Task: estimate the EAM (force field) result for Mo4Ta [R-3m] (remark: without LO-TO splitting).
Answer: highest Γ-point phonon frequency 254 cm⁻¹

Q: What does PBEsol give for PbSnSSe [R-3m] (remark: without LO-TO splitting)?
A: The highest Γ-point phonon frequency is 224 cm⁻¹.

Task: estimate the PET-MAD-S 1.6+D3(BJ) (machine-learned potential) result for Cu2SnBr6 [R-3] (at 4 GPa) (remark: without LO-TO splitting).
Answer: highest Γ-point phonon frequency 226 cm⁻¹

Task: estimate the Hartree-Fock result for CuOSeY [P4/nmm] (at a pressure of 5 GPa) (remark: without LO-TO splitting).
Answer: highest Γ-point phonon frequency 560 cm⁻¹

Q: What does r2SCAN give for Pd2Pt [P-3m1] (remark: without LO-TO splitting)?
A: The highest Γ-point phonon frequency is 198 cm⁻¹.

Q: What does r2SCAN give for HfPdCuSn [F-43m] (remark: without LO-TO splitting)?
A: The highest Γ-point phonon frequency is 148 cm⁻¹.

Q: What does r2SCAN give for Cu2Ga2LaSc [P-3m1] (at a pressure of 3 GPa) (remark: without LO-TO splitting)?
A: The highest Γ-point phonon frequency is 246 cm⁻¹.

Q: What does PBEsol give for BiCrF6 [R-3] (remark: without LO-TO splitting)?
A: The highest Γ-point phonon frequency is 569 cm⁻¹.

Q: What does HSE06 give for AlRu2Sc2 [Immm] (remark: without LO-TO splitting)?
A: The highest Γ-point phonon frequency is 362 cm⁻¹.

Task: estimate the PET-OMat-S (machine-learned potential) result for MgPd5 [Cmmm] (remark: without LO-TO splitting).
Answer: highest Γ-point phonon frequency 252 cm⁻¹

Task: estimate the r2SCAN result for Rh10SnPb [C2/m] (remark: without LO-TO splitting).
Answer: highest Γ-point phonon frequency 224 cm⁻¹

Task: estimate the LDA result for Al4GaNi [P4/mmm] (remark: without LO-TO splitting).
Answer: highest Γ-point phonon frequency 352 cm⁻¹

Task: estimate the PBEsol result for Ag4ScY [Cmmm] (remark: without LO-TO splitting).
Answer: highest Γ-point phonon frequency 213 cm⁻¹

Task: estimate the r2SCAN result for Ga2BiSbO8 [Immm] (remark: without LO-TO splitting).
Answer: highest Γ-point phonon frequency 754 cm⁻¹

Q: What does r2SCAN give for Sc2B3C [Imm2] (remark: without LO-TO splitting)?
A: The highest Γ-point phonon frequency is 911 cm⁻¹.

Q: What does PBEsol give for BaCdH6Ru [Cm] (remark: without LO-TO splitting)?
A: The highest Γ-point phonon frequency is 1898 cm⁻¹.

Q: What does PBEsol give for Al2BiLaO6 [R3] (biaxial ε∥ = +2%, (0001) plane) (remark: without LO-TO splitting)?
A: The highest Γ-point phonon frequency is 698 cm⁻¹.

Task: estimate the PBEsol result for AgGaPt2 [P4/mmm] (remark: without LO-TO splitting).
Answer: highest Γ-point phonon frequency 226 cm⁻¹

Q: What does PBEsol+D3 give for carbon dioxide (CO2) [P4_2/mnm] (at a pressure of 6 GPa) (remark: without LO-TO splitting)?
A: The highest Γ-point phonon frequency is 2373 cm⁻¹.
Measurements on CO2 (alpha-CO2 (cubic), Pa-3) find a highest zone-centre phonon of 2344 cm⁻¹ (film, 65 K, infrared transmission spectroscopy).

Q: What does r2SCAN give for orthorhombic beryllium silicon nitride (biaxial ε∥ = +0.8%, (001) plane) (remark: without LO-TO splitting)?
A: The highest Γ-point phonon frequency is 941 cm⁻¹.

Q: What does HISS give for CsFr3H4Pt2 [Amm2] (biaxial ε∥ = -1.5%, (100) plane) (remark: without LO-TO splitting)?
A: The highest Γ-point phonon frequency is 2005 cm⁻¹.

Task: estimate the WC result for AlKS2 [R-3m] (remark: without LO-TO splitting).
Answer: highest Γ-point phonon frequency 424 cm⁻¹

Task: estimate the WC result for Cl2Sr2Te [P-3m1] (remark: without LO-TO splitting).
Answer: highest Γ-point phonon frequency 180 cm⁻¹

Q: What does MACE-MPA-0 (machine-learned potential) give for Ba3La [I4/mmm] (remark: without LO-TO splitting)?
A: The highest Γ-point phonon frequency is 75 cm⁻¹.